First-principles data

Zr2VWCo2Si4 (C222) was studied in HSE06 hybrid DFT (remark: doubtful), where its formation energy equals -0.53 eV per atom.
WHfZrO6 (P312) was studied in HISS, where its volume equals 11.7 Å³ per atom.
Within GGA-PBEsol, TiV2Ga3 (Cmmm) (+1.2% strain applied along the [010] axis) is found to have a lowest optical phonon at the zone centre (negative if imaginary) of 172.3 cm⁻¹.
Within CAM-B3LYP, Zn2TiO4 (P-3m1) is found to have a volume of 11.5 Å³ per atom. In the lab, Zn2TiO4 (P4322) shows a volume of 10.81 Å³/atom (diffraction).
Within PBE0, LaAlSe2 (P2_1) (remark: without LO-TO splitting) is found to have a highest zone-center phonon of 331 cm⁻¹.
SrHgSn (P6_3mc) (+2% strain applied along the [0001] axis) was studied in r2SCAN meta-GGA, where its mean transverse strain equals -0.440 %.
Cs2HfBr6 (R-3m) was studied in PET-MAD-S 1.6 (machine-learned potential), where its volume equals 36.1 Å³ per atom.
Within r2SCAN meta-GGA, Co5Pd (P-3m1) (at 5 GPa) (remark: without LO-TO splitting) is found to have a highest zone-center phonon of 291 cm⁻¹.
Within r2SCAN meta-GGA, InAl3P3As (Pmm2) (biaxially strained by +1.5% in the (001) plane) is found to have an energy relative to the unstrained cell of 3.705 meV/atom and a mean in-plane stress, positive in tension of 1.746 GPa.
Within HSE06 hybrid DFT, TaNb2 (Cmcm) is found to have a formation energy of 0.00 eV per atom.
Within DFT-LDA, GeClBr (C2/m) (at p = 4 GPa) is found to have a lowest optical phonon at the zone centre (negative if imaginary) of 57.89 cm⁻¹.
Within GGA-PBEsol, NaK2TlBr4 (Cmmm) is found to have a static dielectric constant of 10.8.
MgHgS2 (Pmc2_1) was studied in r2SCAN meta-GGA, where its hole mass (harmonic mean over directions) equals 0.567 m_e and its energy relative to the R-3m structure equals -35.61 meV/atom.
Within r2SCAN meta-GGA, Pd2GeSi (Pmc21) (on the lattice of Ni2GeSi) is found to have an electron-phonon coupling constant λ of 0.245 and an electrons' mean free path at 300 K of 16.50 nm.
Within HSE06 hybrid DFT, Cd2Zn3Te5 (I-4m2) is found to have a computed band gap of 1.80 eV. Measurements on Cd0.4Zn0.6Te (alloy, zinc blende, F-43m) find an optical gap of 1.7 eV (film, direct; thermally evaporated, annealed at 400 C in Ar, UV-VIS-NIR spectroscopy).
Sr2AuO2Br (R-3m) (same cell size and shape as Ba2AuO2Br) was studied in GGA-PBEsol, where its computed band gap equals 2.44 eV.